First-principles data

- monoclinic C₄H₆O₃ in P2₁/c, No. 14: DD-RSH-CAM calculated Eg 10.92 eV
- hexagonal GdYO₂ in P6₃/mmc, No. 194, neutral oxygen vacancy defect (Vac_O): r2SCAN change in net spin moment caused by a single vacancy 1.57 μ_B
- trigonal MoNi₁₅Si₂₄(202̄1) surface in P3m1, No. 156, ISPIN = 1: r2SCAN surface energy γ 1.64 J/m^2
- anatase (TiO₂): r²SCAN+U ΔEf -3.30 eV/atom; vs measured: formation enthalpy -939.7 kJ/mol (anatase, 298 K)
- tetragonal ZrO₂ in P4₂/nmc, No. 137: r²SCAN, at 300 K with vibrations r2SCAN volume at 300 K including vibrational effects 11.45 A^3/atom; vs measured: volume 11.13 Å³/atom (diffraction)
- Ga4Al2O9 in P-3c1, pair: Al Ga: a learned potential lowest two-atom swap energy from a machine-learned potential (MLIP-relaxed cells, no DFT relaxation) 0.00 eV, E(lowest other ordering) − E(crystal) from an ML potential (ML-relaxed cells without DFT relaxation, smallest cells only unless clearly negative in another) -2 meV/atom
- orthorhombic PtGe₂ in Pnnm, No. 58: r²SCAN with the RPA's correction RPA-corrected average energy of a set of vacancies 2.00 eV
- scheelite-type ThGeO₄(112) surface: r2SCAN surface energy γ 1.20 J/m^2
- A15 Nb₃Te: RPBE Ead of O using RPBE -2.07 eV
- orthorhombic Zr₂Ni₃P₃ in Pnma, No. 62: r2SCAN ΔEf -1.14 eV/atom
- MnSn2Te4 in R-3m, (0001) surface: r²SCAN+rVV10 surface energy γ 0.17 J/m^2
- Zr4Cu2In5 in C2/m: r2SCAN ΔEf -0.28 eV/atom
- tetragonal La₅Sb₄S(001) surface in I4/m, No. 87: r²SCAN+rVV10 surface energy γ 0.67 J/m^2
- Cd5Se4S in I-4m2: r2SCAN electronic contribution to the dielectric constant from r2SCAN 6.35
- hexagonal CsSmO₂ in P6₃/mmc, No. 194: r2SCAN ΔEf -2.82 eV/atom
- TiAs2-type HfSb₂: r2SCAN density ρ 9.61 g cm⁻³, cohesive energy 4.29 eV/atom, total density of states (TDOS) at EF 0.163 per eV per atom
- tetragonal HfGeTe in P4/nmm, No. 129: PBEsol B0 104 GPa
- triclinic CdGe₂O₅ in P1̄, No. 2: r2SCAN B0 139 GPa
- monoclinic K₃GdBr₆ in C2, No. 5: r²SCAN+rVV10 shear modulus G 5 GPa, E 13 GPa
- orthorhombic Ag₂HgSnSe₄ in Pmn2₁, No. 31: r²SCAN+rVV10 density ρ 6.40 g cm⁻³, energy relative to competing phases 14 meV/atom, cohesive energy 2.93 eV/atom, total density of states (TDOS) at EF 0.00 per eV per atom; vs measured: density 6.523 g/cm³ (orthorhombic, calculated from X-ray cell)
- tetragonal LiSc₄Pd₃Pt₂₄ in P4/mmm, No. 123, ISPIN = 1: r2SCAN calculated Eg 0.00 eV
- IrPTe in Pbca: HSE06 calculated minimum direct energy gap 1.59 eV, calculated Eg^SOC 1.53 eV
- monoclinic Fe₆Ga in C2/m, No. 12: r2SCAN largest site-resolved magnetic moment 2.71 μ_B, μ_0M_s 2.13 T, absolute value of the spin polarization at EF 32 %, min(E_non-FM) − EFM 108 meV per magnetic atom
- orthorhombic BaAg₂SiS₄(100) surface in I222, No. 23: r2SCAN (remark: perhaps lowered by a distortion) surface energy γ 0.40 J/m^2
- tetragonal Ti₂WSi₂ in P4/mbm, No. 127: r2SCAN shear modulus G 125 GPa, E 308 GPa
- orthorhombic BaAg₂GeS₄ in I222, No. 23, ISPIN = 1: r²SCAN+rVV10 ΔEf -0.94 eV/atom
- ScZr5N4 in C2/m: r2SCAN elongation of the equilibrium crystal shape 1.01, particle flatness (Wulff model) 1.03, area fraction of the dominant facet family in the Wulff shape 59 %, weighted surface energy of the Wulff shape 1.595 J/m^2, E_f of a 5 nm nanoparticle -1.396 eV/atom, Wadell sphericity of the Wulff polyhedron 0.83
- orthorhombic ordered Hf₀.₁₂₅Ti₀.₈₇₅O₂ in Imm2, No. 44, ISPIN = 1: r²SCANh mean atomic volume 10.6 A^3/atom
- Sr3Si2 in P43212: r2SCAN mean atomic volume 29.4 A^3/atom
- monoclinic Zr₃₀Nb₆C₃₅Br in Cm, No. 8, ISPIN = 1: r2SCAN mean atomic volume 12.9 A^3/atom
- Ti4CuO2 in Cmcm, (131) surface: r2SCAN surface energy γ 1.86 J/m^2
- Ag8V7ReF48 in R-3: r2SCAN (remark: the magnetic order is undecided) largest site-resolved magnetic moment 0.89 μ_B, μ_0M_s 0.03 T, min(E_non-FM) − EFM 0.0 meV per magnetic atom